At the N12 level, Ti6PdSe2 in P-62m, hexagonal shows a theoretical VBM–CBM gap of 0.00 eV.

At the N12 level, CsCl-type CoSi shows a net spin moment of 0.24 Bohr magnetons per atom.

At the SG4 level, RbY2TlSe4 in P-6m2 (+2% biaxial strain in the (11-20) plane) shows a theoretical minimum direct band gap of 2.387 eV.

According to r2SCAN, BaNb2O6 in Pmma, orthorhombic (+2.4% biaxial strain in (001), no Poisson relaxation) (remark: doubtful) has a hole effective mass (harmonic mean over directions) of 3.024 mₑ.

According to r2SCANh, Ga5C3N in P6_3mc, hexagonal has a theoretical VBM–CBM gap of 1.24 eV.

According to r2SCAN+D3(BJ), Ga2InB3N6 in P-62m, hexagonal (remark: doubtful) has a hole effective mass (harmonic mean over directions) of 0.440 mₑ.

At the HSE06 level, PdCdCu3 in C2/c, monoclinic (remark: doubtful: it includes the strain energy of another functional's geometry) shows a heat of formation of -0.15 eV per atom.

According to GW (G₀W₀@PBE), Ag6AsPO8 in R3 (-1.5% biaxial strain in the (10-10) plane) has a theoretical VBM–CBM gap of 1.35 eV.

At the PBEsol level, Hf2AlO5 in Cmcm, orthorhombic shows a theoretical VBM–CBM gap of 0.00 eV.

According to PBEsol, ZnBi2 in P-3m1, trigonal has a lowest optical-branch frequency at the BZ center (negative for an imaginary mode) of -25.15 1/cm.

At the PBEsol+D3(BJ) level, CuCdZn2O4 in P3m1, trigonal shows a net spin moment of 0.00 Bohr magnetons per atom.

At the rVV10 level, WHfTe4 in Cm, monoclinic shows a heat of formation of -0.23 eV per atom.

At the rVV10 level, C20H16Br2 in P-1, triclinic (remark: doubtful) shows an electron effective mass m* of 1.55 mₑ.

At the PBEsol level, K2TlPO4 in Imm2 (-0.75% biaxial strain in the (001) plane) shows a theoretical VBM–CBM gap of 3.69 eV.

According to PBEsol+DMFT, AuNiS2 in P2/c has a long-time d-shell moment in the paramagnet (maximum over sites) of 0.170 Bohr magnetons, a largest instantaneous d-shell magnetic moment of 1.062 Bohr magnetons and a quasi-particle mass in units of the bare band mass of 1.235.

According to r2SCAN, CrNi2Al3 in P4/mmm, tetragonal (+2% (001) biaxial strain) (remark: not the ground state) has an average volume per atom of 12.6 Å^3/atom.

According to SevenNet-0 (machine-learned potential), Ti2VPd12 in I4/m has an isotropic shear modulus μ (Hill approximation) of 30.57 GPa, an E_VRH of 86.67 GPa, an elastic constant C11 of 204.9 GPa, an elastic constant C12 of 146.4 GPa, an elastic constant C13 of 171.8 GPa and an elastic constant C33 of 183.2 GPa.

At the PET-OMat-S (machine-learned potential) level, VMnFe4 in F-43m, cubic shows an incompressibility of 133 GPa.

At the r2SCAN level, MgBeZn2O4 in I-42m, tetragonal shows an average volume per atom of 10.4 Å^3/atom.

According to rev-vdW-DF2, Hf2VS2Se4 in Cm, monoclinic (+2% biaxial strain in (001), no Poisson relaxation) has a near-Fermi-level density of states (DOS, window half-width ≈ 0.2 eV) of 0.540 states/eV per atom, a spin polarization near EF of 83.18 %, a maximum local spin moment of 1.231 Bohr magnetons, a strain-induced change in total energy of 6.977 meV/atom and an average in-plane normal stress (+ tensile, − compressive) of 2.399 GPa.

According to r2SCAN, TiNbRh6In4 in Fmmm, orthorhombic has an average volume per atom of 16.3 Å^3/atom.

At the r2SCAN level, PbSi6CGe6 in Cm, monoclinic (-1% (001) biaxial strain) shows a lattice constant a of 16.63 Å, a length of lattice vector b of 3.805 Å, a c lattice constant of 9.546 Å, a ρ of 4.875 g/cm3, a mean nearest-neighbour distance of 2.276 Å and a shortest Si nearest-neighbour distance of 1.935 Å.

At the r2SCAN level, alpha-AgSbS2 in C2/c (+2.4% biaxial strain in the (100) plane) shows a lattice constant a of 12.52 Å, a length of lattice vector b of 4.726 Å, a c lattice constant of 13.58 Å, a ρ of 4.916 g/cm3, a mean nearest-neighbour distance of 2.454 Å and a shortest S nearest-neighbour distance of 2.393 Å. Measurements on AgSbS2 (C2/c) find a = 12.859, c = 13.227 Å (295 K, powder XRD, on the paper's own axes). Measurements on unstrained AgSbS2 (miargyrite, C2/c) find a density of 5.2 g/cm³.

According to HSEsol, TiCo6Al5 in Cmmm has an average volume per atom of 11.1 Å^3/atom.

According to LDA (VWN), CsAg2CdF5 in Immm, orthorhombic (remark: doubtful) has a hole effective mass (harmonic mean over directions) of 2.472 mₑ.

According to r2SCAN+rVV10, Cd4SSe3 in Pmm2, orthorhombic has a hole effective mass (harmonic mean over directions) of 0.273 mₑ.

At the r2SCAN level, orthorhombic Ta3N5 (+1.5% strain applied along the [001] axis) shows an average volume per atom of 12.9 Å^3/atom. Experimentally, unstrained Ta3N5 (Cmcm) has a volume of 12.82 Å³/atom (diffraction).

At the MVS level, RuPtAgAl in F-43m, cubic shows an average Fermi velocity of 3.097 10⁵ m/s, a spin polarization near EF of -50.70 % and a maximum local spin moment of 0.797 Bohr magnetons.

At the r2SCAN level, MnTiF6 in Fm-3m, cubic (-1.5% biaxial strain in (111), no Poisson relaxation) shows a maximum local spin moment of 4.471 Bohr magnetons.

According to HSE06, NbTi2Si2C5 in P3m1, trigonal (remark: without LO-TO splitting) has an ω_max(Γ) of 786 1/cm.

According to TM, LaPtAlGe in Cmcm, orthorhombic has a near-Fermi-level density of states (DOS, window half-width ≈ 0.2 eV) of 0.613 states/eV per atom.

At the MACE-MPA-0 (machine-learned potential) level, LaCr2Si2 in I4/mmm, tetragonal (-0.8% strain applied along the [110] axis) shows an average volume per atom of 17.9 Å^3/atom.